According to DFT-LDA, a two-dimensional crystal of BiCdO₂Cl (space group P2₁/m) (1 ML) has a calculated E_gap of 3.06 eV.
At the AM05 level, the (10-10) surface of Zr2AlN (space group P63/mmc) (14.0 Å film) shows a calculated E_gap of 0.00 eV.
According to DFT (PBEsol), the (010) Sn₂SiGe₃ surface (space group Cm) (H-passivated thin film, t = 8.4 Å) has a calculated E_gap of 0.94 eV.
At the hybrid DFT (HSE06) level, GeBi₂S₂Te₂ (space group R3m) (remark: doubtful: the gap is so narrow that the bands may be crossed or inverted) shows a calculated E_gap of 0.10 eV.
According to DFT (PBE), the (001) B33 NiHf surface (film thickness 8.1 Å) has a calculated E_gap of 0.00 eV.
According to HSE06@PBE, the (11-20) AlBNP surface (space group P3m1) (film thickness 7.9 Å) has a calculated E_gap of 2.45 eV.
According to DFT (PBEsol), the (100) SnSiO₄ surface (space group P-42₁m) (film thickness 4.5 Å) has a calculated E_gap of 2.61 eV.
Measurements on CdAg (Pm-3m) find a band gap of 0 eV (metallic, no gap). According to r2SCAN+D3(BJ), B2 CdAg has a calculated E_gap of 0.00 eV.
According to PBE+D3(BJ), P2Se3 (space group C2/m) has a calculated E_gap of 0.16 eV.
According to DFT (PBE), the (100) PdPtGe₂ surface (space group Pmn2₁) (film thickness 7.3 Å) has a calculated E_gap of 0.00 eV.
According to WC, ZrHfO₄ (space group P2₁) has a calculated E_gap of 3.56 eV.
Measurements on TaYO4 (P2/c) find an optical gap of 5.1 eV (at an unstated temperature, from absorption and luminescence, on a powder). According to DFT (PBE), the (010) M'-type TaYO₄ surface (film thickness 16.3 Å) has a calculated E_gap of 4.09 eV.
According to r2SCAN+rVV10, a two-dimensional crystal of ScSb₃Se₂Te₄ (space group Pm) (2-layer-thick film) has a calculated E_gap of 0.44 eV.
At the WC level, the (100) GaInS₂ surface (space group Pmn2₁) (film thickness 7.5 Å) shows a calculated E_gap of 1.39 eV.
According to DFT-LDA, the (11-20) surface of MgCd2ZnO4 (space group P3m1) (8.5 Å film) has a calculated E_gap of 0.88 eV.
At the DFT (PBE) level, Na₂ClBr (space group R-3m) shows a calculated E_gap of 4.18 eV.